| formula | symmetry | system | method | calculated minimum direct band gap [eV] | expt. |
|---|---|---|---|---|---|
| hexagonal diamond elemental silicon | - | ε_biax = -2.25% in the (0001) plane, all other strains zero | HSE06@PBE | 2.051 | unstrained Si (Fd-3m): smallest direct gap 3.5 eV (approximate value) |
| ordered Cs3OBr0.5I0.5 | P4/mmm, tetragonal | - | HSE06@PBE | 1.639 | - |
| Rb3Ge3Br2ClI6 | Cm, monoclinic | - | HSE06@PBE | 0.952 | - |
| ZnO | P42/mnm | - | PBE0@PBE | 3.226 | ZnO (wurtzite, P63mc): band gap 3.37 eV (bulk) |
| w-boron nitride | P6_3mc, hexagonal | ε_biax = +2% in the (10-10) plane, all other strains zero | PBE | 7.917 | BN (hexagonal (layered), P63/mmc): smallest direct gap 6.42 eV (film, 300 K, photocurrent excitation spectroscopy) |
| thallium lead triiodide | Pm-3m, cubic | at a pressure of 4 GPa | PBE | 0.757 | TlPbI3 (Cmcm) at ambient pressure: band gap 2.25 eV (single crystal) |
| WMoO4 | P-6m2 | - | GW (G0W0@PBE) | 2.006 | - |
| Zn2Cd4SeTe5 | Pmm2 | +2.4% biaxial strain in the (010) plane, other dimensions held | PBE0@PBE | 1.866 | - |
| BaK2Si4 | Ima2, orthorhombic | uniaxially strained by +0.8% along [010] | PBE | 1.323 | - |
| Mg2SSe | P3m1 | - | WC | 2.649 | - |
| cubic barium sulphate | - | - | r²SCAN | 5.061 | - |
| AlGa2N3 | P3m1, trigonal | uniaxially strained by +2.4% along [11-20] | HSE06@PBE | 3.834 | AlGa2N3 (alloy, P63mc): band gap 4.09 eV (film, photoluminescence peak) |